Simulation summary

Crystal & Space group & System & Method & Remark & Result & experiment \\
\hline
tetragonal MgY3Ir2(110) surface & P4/mmm & 9.8 Å thick film & GGA-PBEsol & - & work function 3.5 eV & - \\
orthorhombic HfFeB4 & Cmmm & neutral Fe antisite on the B site (site 1 of 3), supercell size: 24 atoms & HSEsol & - & DOS near E_F (about ±0.4 eV) 0.206 states/eV per atom & - \\
rhombohedral Y2TeS(11-20) surface & R3m & 4.0 Å thick film & WC & doubtful: it includes the strain energy of another functional's geometry & γ_surf 0.9 J m-2 & - \\
KNO2 & P21/c & - & HSE & - & cell volume per atom 19 Å3/atom & KNO2 (Cm): volume 18.41 Å³/atom (diffraction) \\
BaSr3Bi2S & I4mm & - & SOGGA & - & formation energy per atom -1.2 eV/atom & - \\
orthorhombic Ca6Zn5Ga & Cmmm & neutral missing Ca atom (next to 1 Ga and 7 Zn), 36-atom cell, μ_i = μ_i(pure element) & r²SCAN & - & E_form 1.6 eV & - \\
CaPtSiGe2 & I4mm & Cd substituting for Ca, 1 in 5 & v2-sregTM & - & DOS near E_F (about ±0.4 eV) 0.324 states/eV per atom & - \\
trigonal Ta2MoSi2C5 & P3m1 & - & optB88-vdW & - & DOS near E_F (about ±0.4 eV) 0.437 states/eV per atom & - \\
hexagonal MnPdCo6 & P-6m2 & - & PBEsol+DMFT & - & largest paramagnetic-state d-shell local moment at long times 3.122 μ_B; maximum instantaneous local moment of a d shell 3.421 μ_B & - \\
cubic Ca4Ir & Pm-3m & substitutional Au on the Ir site, 1 out of 8 & r2SCAN+rVV10 & doubtful: it includes the strain energy of another functional's geometry & substitution energy E_sub -1.0 eV & - \\
Hf2B3 & Cmcm & (100) surface, 3.4 Å film & HSEsol & - & computed band gap 0.0 eV & - \\
trigonal YIrBi & P31m & substitutional Sc on the Y site, 1 out of 9 & r2SCAN+SOC & doubtful: it includes the strain energy of another functional's geometry & substitution energy E_sub 0.3 eV & - \\
monoclinic ZrTeSe4 & C2/m & neutral missing Te atom, 36-atom cell, μ_i = μ_i(pure element) & HSE06+D3(BJ) & doubtful: it includes the strain energy of another functional's geometry & E_form 1.6 eV & - \\
trigonal Ba3Hf2VO9 & P-3m1 & neutral missing Hf atom, supercell size: 30 atoms & HSE & - & spin polarisation in the vicinity of the Fermi level -27.66 %; cell spin magnetic moment 2 μ_B; largest atomic spin magnetic moment 0.640 μ_B & - \\
tetragonal Sc3Cu2Al & P4/mmm & - & GGA-PBEsol & - & DOS near E_F (about ±0.4 eV) 0.750 states/eV per atom & - \\
orthorhombic RhPt2B & Pmmn & - & r²SCAN & - & DOS near E_F (about ±0.2 eV) 0.626 states/eV per atom & - \\